Computed values

Cu2Ni (I4/mmm, tetragonal) by LAK -> mean Fermi velocity 5.346 10⁵ m/s
BaPt5 (P6/mmm) by PBEsol -> density of states within about 0.2 eV of the Fermi level 0.613 states/eV per atom
RbFeS2O8 (P-3m1) by PBE+U -> magnetic moment 0.00 μB per atom
Zn4Hg2Se3Te3 (P3m1, trigonal) by Stillinger-Weber (force field) -> bulk modulus 59 GPa
L12 In3Sc, (111)-plane biaxial strain: -0.5% by r²SCAN -> lattice constant a 4.488 Å, density 7.151 g/cm³, mean distance to the nearest neighbour 3.164 Å, shortest distance from In to its first shell of neighbours 3.164 Å, longest distance from In to its first shell of neighbours 3.183 Å, strain normal to the (111) plane 0.405 %; vs observed: unstrained In3Sc (Pm-3m): a = 4.46 Å (diffraction)
VSSe, free-standing 2D crystal, -1% in-plane biaxial strain by HSE06 -> magnetic moment 0.33 μB per atom
Cd2SbBr (P3m1), at 8 GPa by PBE+D3 -> density of states within about 0.4 eV of the Fermi level 0.215 states/eV per atom
Mn2Co3Fe5 (P4/mmm, tetragonal) by LDA (remark: doubtful) -> magnetic moment 1.70 μB per atom
NiPtCoMn (Pmmm, orthorhombic) by PBE -> density of states within about 0.2 eV of the Fermi level 1.062 states/eV per atom, spin polarisation near the Fermi level 34.20 %, largest spin moment on one atom 2.813 μB
ZnMgGe2O6 (R3, rhombohedral), (0001)-plane biaxial strain: +3% by SevenNet-0 (machine-learned potential) -> energy relative to the unstrained cell 21.89 meV/atom, mean in-plane stress, positive in tension 11.07 GPa
Al4CuRh (I422, tetragonal), +2% uniaxial strain parallel to [110] by MACE-MPA-0 (machine-learned potential) -> volume 15.4 Å³ per atom
W2Se3S (Cm, monoclinic), (001)-plane biaxial strain: +1.6% by HSE06@PBE -> theoretical smallest direct gap 1.861 eV
WN (P6_3/mmc, hexagonal) by PBEsol -> volume 10.0 Å³ per atom; vs observed: WN (P-6m2): volume = 10.23 Å³/atom (diffraction)
Te-I by PBEsol -> bulk modulus 39 GPa; vs observed: bulk modulus = 23 GPa (298 K)
Ag6STeI2 (C2, monoclinic), -1.5% uniaxial strain parallel to [001] by LAK -> theoretical smallest direct gap 1.201 eV
Si2Mo2CN (Cmmm) by PBE (remark: doubtful: it includes the strain energy of another functional's geometry) -> formation energy 0.45 eV per atom
AlZnScC2 (P-4m2, tetragonal) by PBEsol -> lattice constant a 3.649 Å, lattice constant c 4.942 Å, density 4.072 g/cm³, mean distance to the nearest neighbour 2.197 Å, shortest distance from Zn to its first shell of neighbours 2.193 Å, longest distance from Zn to its first shell of neighbours 2.580 Å
Ni3PtGe2Si2 (Pm, monoclinic), (001)-plane biaxial strain: +1.5% by PBEsol -> density of states within about 0.2 eV of the Fermi level 0.299 states/eV per atom
2H-GaAs by PBE+D3(BJ) -> elastic constant C33 153.5 GPa, elastic constant C44 33.75 GPa, Poisson's ratio (Hill average) 0.245, Vickers hardness (empirical estimate) 6.325 GPa, longitudinal speed of sound in a polycrystal 4.862 km/s, transverse speed of sound in a polycrystal 2.825 km/s; vs observed: GaAs (F-43m): Poisson's ratio = 0.24, longitudinal speed of sound = 5.24 km/s, transverse speed of sound = 3.35 km/s (single crystal, 300 K, piezoelectrically active shear mode); GaAs (sphalerite, F-43m): Vickers hardness = 7.5 GPa (50 g load)
YDy (P-6m2, hexagonal), +2.4% uniaxial strain parallel to [0001] by LDA -> mean transverse strain -0.516 %
cubic BN by GW (G0W0 from PBE) -> theoretical band gap 6.04 eV; vs observed: band gap = 6.4 eV (zincblende, 300 K)
NiCoMn (P3m1, trigonal), (0001) plane strained biaxially by +3%, remaining dimensions unchanged by r²SCAN -> density of states within about 0.2 eV of the Fermi level 1.009 states/eV per atom, mean Fermi velocity 2.205 10⁵ m/s, spin polarisation near the Fermi level -60.31 %, largest spin moment on one atom 3.235 μB
TiNiLa2O6 (P4/mmm, tetragonal) by SevenNet-l3i5 (machine-learned potential) -> elastic constant C11 317.7 GPa, elastic constant C12 113.6 GPa, elastic constant C13 128.8 GPa, elastic constant C33 189.1 GPa, elastic constant C44 -82.97 GPa
AlScYN3 (Cm, monoclinic), +1% uniaxial strain parallel to [010] by PBEsol -> hole mass (harmonic mean over directions) 0.427 m_e, energy relative to the unstrained cell 0.993 meV/atom, uniaxial stress, positive in tension 2.911 GPa